{"compound": "CI2OS", "space_group": "P21/c", "method": "HSE06+D3(BJ)", "remark": "without LO-TO splitting", "highest optical phonon frequency at Γ [cm^-1]": 1847}
{"compound": "tetragonal ordered GeMgS₀.₅Te₁.₅", "space_group": "No. 123", "method": "SevenNet-0 (machine-learned potential)", "remark": "without LO-TO splitting", "highest optical phonon frequency at Γ [cm^-1]": 244}
{"compound": "nickeline (NiAs)", "system": "+3% biaxial strain in the (10-10) plane", "method": "LDA", "remark": "without LO-TO splitting", "highest optical phonon frequency at Γ [cm^-1]": 274}
{"compound": "NiAuSn2", "space_group": "P21/m", "method": "PBEsol", "remark": "without LO-TO splitting", "highest optical phonon frequency at Γ [cm^-1]": 192}
{"compound": "trigonal NbTaPb₄O₉", "space_group": "No. 158", "method": "MACE-MPA-0 (machine-learned potential)", "remark": "without LO-TO splitting", "highest optical phonon frequency at Γ [cm^-1]": 709}
{"compound": "monoclinic Ni₆Pd₄Co₃Fe", "space_group": "No. 6", "method": "EAM (force field)", "remark": "without LO-TO splitting", "highest optical phonon frequency at Γ [cm^-1]": 287}
{"compound": "TiNb3S6Se2", "space_group": "R-3m", "method": "PET-OMAD-S (machine-learned potential)", "remark": "without LO-TO splitting", "highest optical phonon frequency at Γ [cm^-1]": 353}
{"compound": "CaPdGa", "space_group": "P21/c", "method": "PBEsol", "remark": "without LO-TO splitting", "highest optical phonon frequency at Γ [cm^-1]": 233}
{"compound": "BiNbO4", "space_group": "Cmc21", "method": "MACE-MPA-0 (machine-learned potential)", "remark": "without LO-TO splitting", "highest optical phonon frequency at Γ [cm^-1]": 831, "experiment": "BiNbO4 (Pnna): highest zone-centre phonon 894 cm⁻¹ (powder, Raman scattering at room temperature)"}
{"compound": "tetragonal AlZn₃La", "space_group": "No. 107", "method": "PET-OMat-S (machine-learned potential)", "remark": "without LO-TO splitting", "highest optical phonon frequency at Γ [cm^-1]": 286}
{"compound": "monoclinic Mg₂BaSi₂O₇", "space_group": "No. 15", "system": "+4.5% biaxial strain in the (001) plane", "method": "PET-MAD-S 1.6 (machine-learned potential)", "remark": "without LO-TO splitting", "highest optical phonon frequency at Γ [cm^-1]": 1028}
{"compound": "orthorhombic ordered Ta₁.₅Nb₁.₅Pt", "space_group": "No. 25", "method": "PBEsol", "remark": "without LO-TO splitting", "highest optical phonon frequency at Γ [cm^-1]": 266}
{"compound": "monoclinic TaScS₄", "space_group": "No. 10", "method": "rVV10", "remark": "without LO-TO splitting", "highest optical phonon frequency at Γ [cm^-1]": 347}
{"compound": "monoclinic SnThS₃", "space_group": "No. 11", "method": "MACE-MPA-0 (machine-learned potential)", "remark": "without LO-TO splitting", "highest optical phonon frequency at Γ [cm^-1]": 298}
{"compound": "rhombohedral Sn₄Te₃SeH₄I₄", "space_group": "No. 160", "method": "rVV10", "remark": "without LO-TO splitting", "highest optical phonon frequency at Γ [cm^-1]": 1340}
{"compound": "tetragonal W₇Ta", "space_group": "No. 123", "method": "PET-MAD-S 1.6 (machine-learned potential)", "remark": "without LO-TO splitting", "highest optical phonon frequency at Γ [cm^-1]": 198}
{"compound": "monoclinic IrFe₂Rh₆Ti₃", "space_group": "No. 12", "method": "PET-OMat-S (machine-learned potential)", "remark": "without LO-TO splitting", "highest optical phonon frequency at Γ [cm^-1]": 251}
{"compound": "rhombohedral In₅B₃As₅Sb₃", "space_group": "No. 160", "method": "PET-OMAD-S (machine-learned potential)", "remark": "without LO-TO splitting", "highest optical phonon frequency at Γ [cm^-1]": 596}
{"compound": "tetragonal Y₄CGe₂", "space_group": "No. 139", "method": "PBEsol", "remark": "without LO-TO splitting", "highest optical phonon frequency at Γ [cm^-1]": 516}
{"compound": "monoclinic PtPdNb₁₀", "space_group": "No. 12", "method": "PET-OMAD-S (machine-learned potential)", "remark": "without LO-TO splitting", "highest optical phonon frequency at Γ [cm^-1]": 219}
{"compound": "LiYTi2O6", "space_group": "R3", "method": "SevenNet-l3i5 (machine-learned potential)", "remark": "without LO-TO splitting", "highest optical phonon frequency at Γ [cm^-1]": 774}
{"compound": "rhombohedral Y₃La₅Sb₈", "space_group": "No. 166", "method": "PET-OMAD-S (machine-learned potential)", "remark": "without LO-TO splitting", "highest optical phonon frequency at Γ [cm^-1]": 143}
{"compound": "rutile NiF₂", "method": "SevenNet-0 (machine-learned potential)", "remark": "without LO-TO splitting", "highest optical phonon frequency at Γ [cm^-1]": 458}
{"compound": "cubic SnAlNb₆C₂", "space_group": "No. 225", "method": "MACE-MPA-0 (machine-learned potential)", "remark": "without LO-TO splitting", "highest optical phonon frequency at Γ [cm^-1]": 503}